DFT results

compound  symmetry  case  theory  remark  result  experiment
TbPO4  I41/amd  -  r2SCAN+rVV10  -  cell parameter a 6.896 Å; c lattice constant 6.036 Å  a = 6.941, c = 6.07 Å (zircon)
rock salt niobium carbide  Fm$\bar{3}$m, No. 225  -  GGA-PBEsol  -  ν$_{TO}$(Γ) 541 1/cm  zone-centre TO phonon = 17 THz (zone-centre optical mode, TO and LO not distinguished)
α-sodium antimony disulfide  -  -  HSE06, corrected for spin-orbit coupling  -  calculated band-gap energy 1.6 eV  optical gap = 1.73 eV (at room temperature, by diffuse reflectance, on a powder)
wittichenite BiCu$_{3}$S$_{3}$  -  -  BEEF-vdW  without LO-TO splitting  top zone-centre optical mode 317 1/cm  BiCu3S3 (P212121): highest zone-centre phonon = 331 cm⁻¹ (film, Raman)
hauerite (MnS2)  Pa-3  -  PBE0  -  mean atomic volume 19 Å^3/atom  volume = 18.76 Å³/atom (diffraction)
B19 TiPd  -  -  GGA-PBE  -  Ti spin magnetic moment m$_{s}$ 0.00 μB  -
L12 Cu3Au  Pm-3m  -  r2SCANh  -  cell parameter a 3.736 Å  a = 3.76 Å (Cu3Au type (L1_2))
C15 RbBi$_{2}$  -  -  optB88-vdW  -  cell parameter a 9.617 Å  a = 9.609 Å (C15)
RuO2  P42/mnm  -  r²SCAN  the same as without the splitting, since it is a metal in r²SCAN  highest Γ-point phonon frequency including LO-TO splitting 709 1/cm  -
OsTe2  Pa-3  -  revTPSS  -  heat of formation -0.1 eV atom⁻¹  -
TbMnO3  Pnma  -  PBE+U  -  mean atomic volume 12 Å^3/atom  volume = 11.49 Å³/atom (diffraction)
pyrite-type SiAs2  Pa-3  -  optB86b-vdW  -  mean atomic volume 19 Å^3/atom  volume = 18.21 Å³/atom (diffraction)
rock salt lead telluride  -  -  SCAN  -  mean atomic volume 34 Å^3/atom  volume = 33.60 Å³/atom (diffraction)
rhombohedral bismuth telluride  -  -  vdW-DF2  -  cell parameter a 4.615 Å; c lattice constant 32.841 Å  a = 4.383, c = 30.487 Å (hexagonal)
cubic Cs$_{2}$SnI$_{6}$ (cesium tin(IV) iodide)  Fm$\bar{3}$m, No. 225  -  r2SCAN+D3  -  highest Γ-point phonon frequency including LO-TO splitting 176 1/cm  -
α-chromia  -  geometry: r2SCAN+U  r2SCAN0  -  calculated band-gap energy 6.1 eV  band gap = 3.3 eV (mostly optical)